Computed values

At the HSE06+D3 level, a two-dimensional crystal of Pt₂Hf₂S₃Se₅ [Cm, #8] (1-layer slab) (remark: doubtful) shows an ionization energy of 6.08 eV. At the LDA level, a (010)-oriented Ga₂SSe₂ surface [Cm, #8] (slab thickness = 11.3 Å) shows an ionization energy of 6.13 eV. At the HSE06+D3 level, a two-dimensional crystal of PtLaI [P3̄m1, #164] (2L) shows an ionization energy of 5.34 eV. According to PBEsol, a (001)-oriented rubidium tetrabromoaurate surface [P2₁/c, #14] (slab thickness = 4.4 Å) has an ionization energy of 6.46 eV. At the PBEsol level, a (100)-oriented GaIn₂As₂Sb surface [I4̄m2, #119] (slab thickness = 6.4 Å) shows an ionization energy of 4.54 eV. At the HSE06 level, a (100)-oriented InZnRbAs₂ surface [C2/m, #12] (slab thickness = 13.5 Å) shows an ionization energy of 4.02 eV. At the PBEsol level, a (010) film of Tl2Se5 (about 12 Å thick, with Te for the outermost Se) shows an ionization energy of 4.49 eV. According to rev-vdW-DF2, a two-dimensional crystal of Sb₂SeTe₂ [C2/m, #12] (1-layer slab) has an ionization energy of 5.35 eV. According to HISS, a (001)-oriented RuLiO₃ surface [Pnma, #62] (slab thickness = 10.0 Å) has an ionization energy of 6.71 eV. At the PBEsol level, the (100) surface of PbClI [P4/nmm] (9.5 Å film) shows an ionization energy of 6.46 eV. According to HSE12s, a (100)-oriented Na₂FrP surface [Pmmn, #59] (slab thickness = 5.0 Å) has an ionization energy of 2.38 eV. According to mBEEF, a (112̄0)-oriented Ga₃InP₃Sb surface [P3m1, #156] (slab thickness = 8.1 Å) has an ionization energy of 5.38 eV. According to r2SCAN, a (110)-oriented SnSrS₂ surface [P2₁/m, #11] (slab thickness = 8.8 Å) has an ionization energy of 3.78 eV. According to r²SCAN+rVV10, a sheet of SnAt2 [P63mc] (2 layers) has an ionization energy of 5.48 eV. According to r²SCAN+D3(BJ)-ATM, the (11-20) surface of La2LuScO6 [P-6m2] (3.8 Å film) has an ionization energy of 5.15 eV. At the r2SCAN level, a (101̄0)-oriented AuAg₃Se₂ surface [R32, #155] (slab thickness = 4.2 Å) shows an ionization energy of 5.40 eV. At the PBEsol level, a (010)-oriented PtNa₂S₂ surface [Immm, #71] (slab thickness = 6.6 Å) shows an ionization energy of 4.56 eV. At the r²SCAN+rVV10 level, the (010) surface of RbTlAu2I4 [I222] (4.3 Å film) shows an ionization energy of 5.89 eV. According to r2SCAN, a (100)-oriented In₆P₅As surface [C2, #5] (slab thickness = 6.3 Å) has an ionization energy of 5.33 eV. According to PBEsol, a (112̄0)-oriented GaBAs₂ surface [P3m1, #156] (slab thickness = 11.0 Å) has an ionization energy of 4.53 eV. At the TASK level, a two-dimensional crystal of Sb₂SSeI₂ [Pm, #6] (3L) (remark: doubtful) shows an ionization energy of 5.61 eV. According to HSE06, a (001)-oriented copper(II) tantalate surface [P1̄, #2] (slab thickness = 17.8 Å) (remark: not the ground state) has an ionization energy of 6.50 eV. According to r²SCAN+rVV10, a (001)-oriented cobalt tellurite surface [Pnma, #62] (slab thickness = 10.5 Å) (remark: not the ground state) has an ionization energy of 5.19 eV. According to HISS, a (100)-oriented tin(II) sulfide surface [I4/m, #87] (slab thickness = 11.1 Å) has an ionization energy of 5.76 eV. Experiment gives SnS (orthorhombic (GeS-type, Pnma)) an ionisation energy of 4.87 eV ((100) face, XPS secondary cut-off).